First-principles data

Within vdW-DF-cx, rhombohedral Hf$_{3}$TaN$_{4}$ (R$\bar{3}$m) is found to have a V/N of 11.3 Å3/atom.

Ni (Fm-3m) (no spin) was studied in PBE, where its V/N equals 10.8 Å3/atom. When Ni (Fm-3m) is measured, the volume is 10.94 Å³/atom (diffraction).

rhombohedral GeSe was studied in LDA, where its V/N equals 21.2 Å3/atom. When GeSe (Pnma) is measured, the volume is 22.57 Å³/atom (diffraction).

Within LDA, hexagonal TaNbCo$_{6}$ (P$\bar{6}$m2) is found to have a V/N of 11.3 Å3/atom.

trigonal Mg$_{2}$Zn$_{4}$SSe$_{5}$ (P3m1) (+1.6% biaxial strain in the (0001) plane) was studied in MACE-MPA-0+D3(BJ) (machine-learned potential), where its V/N equals 23.9 Å3/atom.

tetragonal In$_{5}$NAs$_{4}$ (I$\bar{4}$m2) was studied in vdW-DF, where its V/N equals 28.1 Å3/atom.

tetragonal CuAl$_{2}$ (I4/mmm) was studied in MACE-MPA-0 (machine-learned potential), where its V/N equals 14.6 Å3/atom. When CuAl2 (I4/mcm) is measured, the volume is 14.96 Å³/atom (diffraction).

Within r2SCAN, monoclinic YGaAl$_{2}$N$_{4}$ (Pm) is found to have a V/N of 12.4 Å3/atom.

Within PBEsol, rhombohedral In$_{2}$Al$_{3}$Sb$_{2}$As$_{3}$ (R3m) is found to have a V/N of 27.3 Å3/atom.

YAg2InH8 (I-4) was studied in PET-MAD-S 1.6 (machine-learned potential), where its V/N equals 10.9 Å3/atom.

Within PBEsol, La3Ir8Ag (R3m) is found to have a V/N of 18.2 Å3/atom.

trigonal B$_{2}$AlP$_{2}$As (P3m1) was studied in PBE+D3, where its V/N equals 15.1 Å3/atom.

Within rSCAN, TaGe (P63/mmc) is found to have a V/N of 21.8 Å3/atom.

Within PET-OMAD-S (machine-learned potential), GeSi2N4 (Pm) (at 1.5 GPa) is found to have a V/N of 11.0 Å3/atom.

Within rigid-ion Morse (force field), cubic Sr$_{2}$ZrTiO$_{6}$ (Fm$\bar{3}$m) (+1% biaxial strain in the (111) plane) is found to have a V/N of 13.3 Å3/atom.

hexagonal BiSe (P6$_{3}$/mmc) was studied in PBE+D3(BJ), where its V/N equals 26.8 Å3/atom. Measurements on BiSe (Fm-3m) find a volume of 26.87 Å³/atom (diffraction).

Within r2SCAN, KNbO3 (Amm2) is found to have a V/N of 13.0 Å3/atom. In the lab, it shows a volume of 12.94 Å³/atom (diffraction).

Within PBEsol, orthorhombic MoZrS$_{4}$ (Cmmm) is found to have a V/N of 20.2 Å3/atom.

monoclinic CuGaSSe (Cc) was studied in PET-OMat-S (machine-learned potential), where its V/N equals 20.8 Å3/atom.

Within LDA, monoclinic MoTiSe$_{3}$Te (P2$_{1}$/m) (-1% uniaxial strain along [100]) is found to have a V/N of 20.9 Å3/atom.

Within PET-MAD-S 1.6+D3(BJ) (machine-learned potential), orthorhombic In$_{2}$O$_{3}$ (Fdd2) is found to have a V/N of 12.1 Å3/atom. Measurements on In2O3 (R-3c) find a volume of 12.61 Å³/atom (diffraction).

Within PBE, Zr2Ag (I4/mmm) is found to have a V/N of 21.5 Å3/atom. When it is measured, the volume is 21.08 Å³/atom (diffraction).

Within vdW-DF-C09, monoclinic HfPtS$_{4}$ (P2/m) is found to have a V/N of 19.6 Å3/atom.

Within PBE, GeSi3 (P2/m) (-0.5% uniaxial strain along [100]) is found to have a V/N of 21.2 Å3/atom.